Computed values

According to GGA-PBEsol, Cr2F5 (C2/c) has a volume of 12.6 A^3/atom. Experiment gives Cr2F5 (C2/c) a volume of 12.87 Å³/atom (diffraction). According to r²SCAN, t-ZrO$_2$ (remark: doubtful: it includes the strain energy of another functional's geometry) has an E − E$_{fluorite}$ of -26.95 meV per atom. At the MACE-MPA-0 (machine-learned potential) level, CuGaBS$_4$ (I-4) shows an incompressibility of 50 GPa. According to GGA-PBE, Ba3V3Tl2 (P63/mmc) has a magnetization M of 0.00 μ_B/atom.